rutile GeO2 / BLYP / enthalpy of formation -1.5 eV per atom [experiment: formation enthalpy -580.1 kJ/mol (298.15 K)]